Computed values

When IrCoCu2Al4 (space group Cmm2) is calculated with DFT (PBE), the unit-cell parameter a is 5.068 Å, the unit-cell parameter b is 8.035 Å and the unit-cell parameter c is 5.155 Å.
When marcasite-type iron diselenide is calculated with DFT (PBE), the unit-cell parameter a is 4.805 Å, the unit-cell parameter b is 5.781 Å and the unit-cell parameter c is 3.600 Å. In experiments on it, a = 4.8, b = 5.782, c = 3.583 Å (diffraction, on the paper's own axes).